We ran PET-OMAD-S (machine-learned potential) on BaCaSi4 [P2/m] and found that its incompressibility is 57 GPa.
We ran SevenNet-0 (machine-learned potential) on Au2BiIn6 [#164] (remark: without LO-TO splitting) and found that its highest phonon wavenumber at q = 0 (without LO–TO splitting) is 101 1/cm.
We ran HSE06@PBE on Mg4GeSiO8 [P3m1] and found that its calculated band gap is 5.9 eV.
When InN2Sc [#166] (+3.6% biaxial strain in the (0001) plane) is calculated with GGA-PBEsol (remark: without LO-TO splitting), the highest phonon wavenumber at q = 0 (without LO–TO splitting) is 538 1/cm.
We ran PW91 on Hf2KLaO6 [#225] and found that its calculated smallest direct gap is 2.645 eV.
We ran r²SCAN on Cd2O8PbV2 [#166] and found that its maximum local spin moment is 0.000 μB.
When Al3As7Ga4 [#8] (-2.4% biaxial strain in the (100) plane) is calculated with HSE06@PBE, the calculated smallest direct gap is 2.056 eV.
When face-centered cubic Pt is calculated with PBE+SOC, the density of states within about 0.2 eV of the Fermi energy is 1.578 states/eV per atom and the mean magnitude of the group velocity on the Fermi surface is 4.075 10⁵ m/s.
When As2In3P [#156] (P3m1 order with 17% unlike pairs) is calculated with GFN1-xTB (tight binding), the total energy with respect to the P63mc-ordered phase is 2.414 meV/atom.
We ran GGA-PBE on Sc3AlN4 [Pm] and found that its mean distance d_avg of the 4 nearest atoms from the Al site is 2.007 Å.
We ran SevenNet-l3i5 (machine-learned potential) on β-MnO2 [P42/mnm] (+2.25% shear strain between [100] and [001]) and found that its E(ε) − E(0) is 1.368 meV/atom and its shear component of the stress tensor is 2.003 GPa.
When FePt3 [#123] (+2.4% biaxial strain in the (001) plane) is calculated with LDA (VWN), the density of states within about 0.4 eV of the Fermi energy is 1.014 states/eV per atom and the maximum local spin moment is 3.276 μB. Experiment gives unstrained FePt3 (phase not stated) an ordered moment of 3.3 μB (for Fe).
We ran MACE-MPA-0+D3(BJ) (machine-learned potential) on Zr2S3Se [P-3m1] (remark: without LO-TO splitting) and found that its highest phonon wavenumber at q = 0 (without LO–TO splitting) is 316 1/cm.
When Mo2S5Se3Ta2 [#6] is calculated with PBE+D3(BJ), the formation energy per atom is -1.0 eV per atom.
We ran GGA-PBEsol on CGeSiSn [#31] (+3% uniaxial strain along [100]) and found that its lattice parameter a is 3.192 Å, its unit-cell parameter b is 8.637 Å, its lattice parameter c is 4.922 Å, its mass density is 5.663 g cm⁻³, its nearest-neighbor distance averaged over all atoms is 2.138 Å and its smallest first-neighbour distance of silicon is 1.860 Å.
We ran HSE on OsP2 [Pnnm] (on the lattice of OsAs2) and found that its calculated smallest direct gap is 1.505 eV.
We ran GGA-PBEsol on MgO6Zn5 [#156] (+1% uniaxial strain along [1-100]) and found that its E(ε) − E(0) is 0.333 meV/atom.
We ran r²SCAN on body-centered cubic Ru and found that its density of states within about 0.2 eV of the Fermi energy is 1.849 states/eV per atom and its mean magnitude of the group velocity on the Fermi surface is 3.904 10⁵ m/s.
When CrMoN2 [#194] (+3.6% biaxial strain in the (0001) plane) is calculated with GGA-PBE, the density of states within about 0.2 eV of the Fermi energy is 0.701 states/eV per atom, the E(ε) − E(0) is 46.65 meV/atom and the average in-plane stress (tensile positive) is 20.54 GPa.
When Al4P3As [Amm2] (-1% biaxial strain in the (001) plane) is calculated with HSE06@PBE (remark: doubtful: the step to a band edge, which was taken from another method's bands, may not hold here), the calculated band gap is 2.0 eV.
We ran LAK on Al2BiLaO6 [#123] (on the lattice of LaYAl2O6) and found that its me* is 0.46 m₀.
We ran HSE06@PBE on RbLaAu4O8 [I-4] (-3.6% biaxial strain in the (001) plane) and found that its calculated band gap is 3.0 eV.
When La2O7Ti2 pyrochlore is calculated with r²SCAN, the average volume per atom is 13 Å^3/atom. As measured, La2O7Ti2 (P21) has a volume of 12.65 Å³/atom (diffraction).
We ran PET-OMat-S (machine-learned potential) on Ta2VN3 [P-6] and found that its elastic stiffness c44 is 149.9 GPa.